First-principles data

We ran WC on Fe$_7$Pt (Im$\bar{3}$m, no. 229) and found that its calculated band gap is 0.0 eV.
When LiPd$_2$Sn (Fm$\bar{3}$m, no. 225) is calculated with PBEsol, the volume is 15 Å³ per atom. Experiment gives it a volume of 15.36 Å³/atom (diffraction).
We ran PBEsol on TiSiC$_2$ (P3m1, no. 156) and found that its calculated smallest direct gap is 1.309 eV.
We ran PBE on kalsilite (KAlSiO$_4$) (P6$_3$, no. 173) and found that its calculated smallest direct gap is 4.740 eV.
When Co$_3$Ni$_4$Cu$_3$ (P3m1, no. 156) (-2% equibiaxial strain in (0001)) is calculated with PBEsol, the volume is 10 Å³ per atom.
We ran r²SCAN+rVV10 on ζ-FeZn$_{13}$ (+0.5% equibiaxial strain in (001)) and found that its density of states within about 0.4 eV of the Fermi level is 0.285 states/eV per atom.
When bulk Janus 3R-MoSSe (+1% equibiaxial strain in (0001)) is calculated with GFN1-xTB (tight binding) (remark: doubtful: it relaxed to a cell whose proportions differ from the given one's by over 8%), the hole mass (harmonic mean over directions) is 1.162 m_e, the energy relative to the unstrained cell is 1.976 meV/atom and the mean in-plane stress, positive in tension is 1.650 GPa.
We ran PBEsol+SOC on tetragonal LaOF (remark: doubtful: the cell is unstable against strain in DFT) and found that its elastic constant C11 is 140.9 GPa, its elastic constant C12 is 23.75 GPa, its elastic constant C13 is 71.39 GPa, its elastic constant C33 is 176.1 GPa and its elastic constant C44 is -8.44 GPa.
When scheelite LaNbO$_4$ is calculated with PBE (remark: doubtful), the hole mass (harmonic mean over directions) is 2.228 m_e.
We ran PET-OMat-S (machine-learned potential) on Li$_8$SnO$_6$ (R$\bar{3}$, no. 148) (+2% equibiaxial strain in (10$\bar{1}$0)) and found that its volume is 9 Å³ per atom. Experiment gives unstrained Li8SnO6 (R-3) a volume of 8.77 Å³/atom (diffraction).
When Sr$_2$HfZrO$_6$ (Pmm2, no. 25) is calculated with optB88-vdW (remark: doubtful), the hole mass (harmonic mean over directions) is 1.259 m_e.
We ran PET-OMAD-S (machine-learned potential) on BeGeAs2 (P3m1) and found that its volume is 20 Å³ per atom.
We ran LDA on YSc$_2$N$_3$ (P$\bar{3}$m1, no. 164) and found that its calculated band gap is 0.0 eV.
We ran r2SCAN on YSc$_2$In$_2$N$_5$ (R3m, no. 160) and found that its hole mass (harmonic mean over directions) is 0.429 m_e.
When NbP (Fm$\bar{3}$m, no. 225) is calculated with PET-OMAD-S (machine-learned potential), the volume is 16 Å³ per atom.
We ran PBE on FePtPdNi (Pmm2) and found that its net moment is 1.1 μB per atom.
We ran Stillinger-Weber (force field) on Cd$_5$Se$_4$Te (I$\bar{4}$m2, no. 119) and found that its volume is 29 Å³ per atom.
When CdZnSe$_2$ (P$\bar{4}$m2, no. 115) is calculated with PBEsol, the elastic constant C33 is 77.27 GPa and the elastic constant C44 is 28.80 GPa.
When NbRuIrCo (Pmmm, no. 47) is calculated with LAK, the density of states within about 0.2 eV of the Fermi level is 0.803 states/eV per atom and the mean Fermi velocity is 3.966 10⁵ m/s.
We ran vdW-DF-C09 on Pd4GeSn (P-6m2) and found that its density of states within about 0.2 eV of the Fermi level is 0.464 states/eV per atom.
When Cs2ZrI6 (Fm-3m) (-1.6% biaxial strain in the (001) plane) is calculated with PET-OMAD-S (machine-learned potential), the volume is 42 Å³ per atom.
When NbCrSi (P$\bar{6}$2m, no. 189) (+1.6% strain along the [11$\bar{2}$0] axis, no transverse cell relaxation) is calculated with PBE, the density of states within about 0.2 eV of the Fermi level is 0.557 states/eV per atom, the energy relative to the unstrained cell is 3.570 meV/atom and the uniaxial stress, positive in tension is 5.442 GPa.
We ran PBEsol on K$_2$NaGaP$_2$ (Ibam, no. 72) and found that its mean electron mass is 0.16 electron masses.
When Ni$_9$Al$_3$C (P4/mmm, no. 123) (+2.4% (001) biaxial strain, out-of-plane dimension fixed) is calculated with PBE (remark: doubtful: the average over energy may be far from the value at the Fermi level itself, and can even change the other way), the density of states within about 0.4 eV of the Fermi level is 0.674 states/eV per atom.
When ferroselite (FeSe$_2$) (+2.4% strain along the [010] axis, no transverse cell relaxation) is calculated with LDA (remark: doubtful), the energy relative to the unstrained cell is 9.203 meV/atom and the uniaxial stress, positive in tension is 7.561 GPa.
When ZrHf$_7$Si$_8$ (Pmmm, no. 47) (under an applied pressure of 16 GPa) is calculated with PBEsol, the density of states within about 0.4 eV of the Fermi level is 0.407 states/eV per atom.
When PtCu$_3$ (Pm$\bar{3}$m, no. 221) is calculated with PBEsol, the energy of formation is -0.1 eV per atom. Measurements on PtCu3 (Pm-3m) find a formation enthalpy of -43.2 kJ/mol.
We ran PBE on YScO$_3$ (I4/mcm, no. 140) and found that its energy of formation is -3.3 eV per atom.
When In$_2$BAs$_3$ (Imm2, no. 44) is calculated with r2SCAN, the volume is 23 Å³ per atom.
When TaTiRe2 (P2/m) (-0.5% biaxial strain in the (001) plane) is calculated with LDA, the density of states within about 0.2 eV of the Fermi level is 0.519 states/eV per atom.
When HgMnSSe (P3m1) is calculated with PBEsol (remark: not the ground state; doubtful), the density of states within about 0.2 eV of the Fermi level is 0.076 states/eV per atom and the spin polarisation near the Fermi level is 18.88 %.
When InLiO (P4/mmm) is calculated with WC, the density of states within about 0.2 eV of the Fermi level is 0.152 states/eV per atom.